DFT results

LaPdAlGe2 (I-4m2)
functional: r2SCAN
resistivity–mean free path product along the worst axis: 26.1 ×10⁻¹⁶ Ω m²

magnesium zinc silicide (MgZnSi) (Pnma)
functional: r2SCAN
unscreened Drude plasma energy: 3.28 eV
minimum unscreened plasma energy over polarizations: 2.94 eV
lowest plasmon frequency: 14.86 eV
solar absorptance of an opaque sample: 46 %
fraction of daylight transmitted by a 10-nm-thick film: 10 %
hyperbolic window width: 0.00 eV

Ta4FeSi3 (I4/mcm)
functional: r2SCAN
local magnetic moment on Fe: 2.63 Bohr magnetons

GeH2SI2 (Cmc21)
functional: r2SCAN+rVV10
electron DOS effective mass: 1.8 m_0
electron effective density of states (Nc) at 300 K: 6e+19 cm⁻³
energy difference between the first and second conduction bands: 0.13 eV
effective mass of a hole (m*_h): 0.68 m_0
hole DOS effective mass: 2.4 m_0
effective density of states in the valence band at 300 K: 9.5e+19 cm⁻³

Ca3Ni4Ga2 intermetallic (C2/m)
functional: r2SCAN
remark: metallic, and in good metals electrons carry most of the heat
bulk-to-shear modulus ratio: 2.40
v_l: 4.75 km s⁻¹
S-wave velocity V_S: 2.46 km s⁻¹
mean sound speed: 2.75 km s⁻¹
θ_D: 310 K
κ_ph,min: 0.77 W m-1 K-1

C15H14N2O2 (P-1)
functional: r2SCAN+rVV10
number of 2p electrons per nitrogen atom in filled states: 3.4
centroid of the occupied N 2p PDOS (E_VBM = 0): -5.48 eV

W5Mo intermetallic (Cmmm)
functional: r2SCAN
number of 5d electrons per tungsten atom in filled states: 4.9
mean energy of the filled tungsten 5d states measured from the Fermi level: -3.23 eV
number of 4d electrons per molybdenum atom in filled states: 5.2
mean energy of the filled molybdenum 4d states measured from the Fermi level: -3.13 eV

calcium tin germanide (CaSn2Ge) (P4/mmm)
functional: r2SCAN
CIE L*: 93
CIE a*: -1
CIE b*: 1
chroma C*: 1

NbNi3Al2 intermetallic (P4/mmm)
functional: r2SCAN
V_zz(Nb): -2.32 ×10²¹ V/m²
η_Q(Nb): 0.00
absolute value of the nuclear quadrupole coupling constant of niobium: 17.9 MHz
highest zero-field quadrupole resonance frequency of the Nb nuclei: 2.99 MHz
V_zz(Al): 0.14 ×10²¹ V/m²
η_Q(Al): 0.00

Hf2Pd2GaBi intermetallic (I-42d)
functional: r2SCAN
theoretical minimum direct energy gap: 0.42 eV
theoretical band gap with SOC: 0.41 eV

Ba5As2OSe (Cmc21)
functional: r2SCAN+rVV10
theoretical energy gap: 0.82 eV

calcium indium titanium oxide (CaIn2TiO6) (R3)
functional: r2SCAN
single-crystal elastic constant C15: 12.0 GPa

K2NaMnBr5 (Cmc21)
functional: r2SCAN+U+rVV10
minimum manganese–bromine bond distance d_min: 2.52 angstrom
minimum sodium–bromine bond distance d_min: 2.88 angstrom
minimum potassium–bromine bond distance d_min: 3.14 angstrom

Ca3Ag4Au4 intermetallic (Immm)
functional: r2SCAN
minimum silver–gold bond distance d_min: 2.72 angstrom
minimum calcium–gold bond distance d_min: 3.14 angstrom

lanthanum palladium phosphide (LaPd4P2) (P42/mnm)
functional: r2SCAN
cell volume per atom: 16.7 Å³/atom

silver hafnium fluoride (Ag2HfF6) (P21/c)
functional: r2SCAN
bulk-to-shear modulus ratio: 3.34
v_l: 2.10 km s⁻¹
S-wave velocity V_S: 0.97 km s⁻¹
mean sound speed: 1.09 km s⁻¹
θ_D: 127 K
κ_ph,min: 0.34 W m-1 K-1

ordered Ba1.5Sr3.5In2 (C2/m)
functional: r2SCAN
ΔE_f: -0.34 eV/atom

CaLaSeS (R3m)
functional: r2SCAN+rVV10
minimum calcium–sulfur bond distance d_min: 2.85 angstrom
minimum calcium–selenium bond distance d_min: 2.94 angstrom
minimum lanthanum–sulfur bond distance d_min: 2.95 angstrom

Th3Ni2B2C3 (I4/mmm)
functional: r2SCAN
reflectance at 450 nm: 43 %
reflectance at 550 nm: 44 %
reflectance at 633 nm: 42 %
reflectance at 650 nm: 41 %

Ba4AgZn (P4/mmm)
functional: r2SCAN+rVV10
absorption cross section per unit volume of a small sphere in water from 400 to 700 nm: 37 μm²/μm³
absorption cross section per unit volume of a small sphere in water from 700 to 1350 nm: 7.9 μm²/μm³

NbW6Mo intermetallic (P4/mmm)
functional: r2SCAN
remark: metallic, and in good metals electrons carry most of the heat
κ_el at 300 K from the Wiedemann–Franz relation: 120 W m-1 K-1
bulk-to-shear modulus ratio: 2.08
v_l: 5.38 km s⁻¹
S-wave velocity V_S: 2.91 km s⁻¹
mean sound speed: 3.25 km s⁻¹
θ_D: 383 K
κ_ph,min: 0.98 W m-1 K-1

CaV2O4 (P21/m)
functional: r2SCAN+U
single-crystal elastic constant C44: 36.3 GPa
single-crystal elastic constant C55: 87.3 GPa
single-crystal elastic constant C66: 49.7 GPa
single-crystal elastic constant C15: 15.0 GPa
single-crystal elastic constant C25: -4.8 GPa
single-crystal elastic constant C35: 1.9 GPa

scandium telluride (Sc8Te) (P-62m)
functional: r2SCAN
compression modulus: 60 GPa

C14H12N2O4SZn (P-1)
functional: r2SCAN+rVV10
CBM effective mass: 4.50 m_0

KSr2USe5 (Immm)
functional: r2SCAN+rVV10
ΔE_f: -1.76 eV/atom

Yb3P6O6N8 (P-3)
functional: r2SCAN
theoretical minimum direct energy gap: 0.67 eV
theoretical band gap with SOC: 0.14 eV

Y6Ru5Rh intermetallic (Immm)
functional: r2SCAN
ΔE_f: -0.40 eV/atom

UFe4Al8 intermetallic (I4/mmm)
functional: r2SCAN
local magnetic moment on U: 2.15 Bohr magnetons
measured: ordered moment 0.47 μB (single crystal, for U, polarized neutron diffraction in a magnetic field)

Mg4InSn4 (I4/m)
functional: r2SCAN
density of states at the Fermi level with spin-orbit coupling: 0.45 per eV per atom

zirconium cobalt antimonide (Zr5CoSb3) (P63/mcm)
functional: r2SCAN
number of 4d electrons per zirconium atom in filled states: 3.3
mean energy of the filled zirconium 4d states measured from the Fermi level: -2.08 eV
number of 3d electrons per cobalt atom in filled states: 7.8
mean energy of the filled cobalt 3d states measured from the Fermi level: -2.25 eV
number of 5s electrons per antimony atom in filled states: 1.5
mean energy of the filled antimony 5s states measured from the Fermi level: -10.32 eV

ZrCu7Al5 intermetallic (Imm2)
functional: r2SCAN
single-crystal elastic constant C44: 68.9 GPa
single-crystal elastic constant C55: 85.0 GPa
single-crystal elastic constant C66: 82.1 GPa

C15H15Cl5Cu5N3S3 (Cm)
functional: r2SCAN+rVV10
CBM effective mass: 3.40 m_0